formula & symmetry & system & method & result & measured \\
\hline
Ni$_{3}$Au$_{3}$Sn$_{2}$ & Pm & +1.6% isotropic strain within the (001) plane & DFT-LDA & calculated E$_{gap}$ 0.00 eV & - \\
Sr$_{3}$Ga$_{3}$Ge$_{2}$NbO$_{14}$ & P321 & - & hybrid DFT (HSE06) & calculated E$_{g}$^dir 5.283 eV & - \\
AgInSeTe & R3m & -2.4% biaxial strain in the (0001) plane & DFT (PBEsol) & density of states within about 0.2 eV of the Fermi energy 0.294 states/eV per atom; energy difference ΔE with respect to the unstrained lattice 8.778 meV atom⁻¹; mean in-plane normal stress in the tension-positive convention -1.773 GPa & - \\
antifluorite Mg$_{2}$Ge & - & uniaxial strain ∥ [001]: -1% & hybrid DFT (HSE06) & calculated E$_{g}$^dir 1.783 eV; median optical excitation energy 3.474 eV; energy difference ΔE with respect to the unstrained lattice 0.801 meV atom⁻¹; applied uniaxial stress (σ > 0 for tension) -1.097 GPa & unstrained Mg2Ge (Fm-3m): smallest direct gap = 1.64 eV \\
Co$_{2}$B & I4/mcm & AFM, alternating (001) planes & PBEsol+SOC & total magnetic moment per atom 0.00 μB per atom & Co2B (I4/mcm): net moment = 0.54 μB/atom (at a low temperature, by magnetometry, on a single crystal) \\
Nb$_{2}$Al & I4/mmm & - & HISS & calculated E$_{gap}$ 0.00 eV & Nb2Al (P42/mnm): band gap = 0 eV (a metal, no gap) \\
FePt$_{3}$Cd$_{2}$ & P4/mmm & - & PBEsol+DMFT & long-time d-shell moment in the paramagnet (maximum over sites) 2.859 μB; largest unscreened (instantaneous) d-shell local moment 3.004 μB & - \\
CaSe$_{2}$ & Pna2$_{1}$ & - & hybrid DFT (HSE06) & calculated density 4.143 g/cc; ⟨d$_{NN}$⟩ 2.602 Å; cell length a 8.895 Å; cell parameter along the b axis 4.577 Å; cell length c 7.797 Å; mean first-shell distance at the Se site 2.424 Å & - \\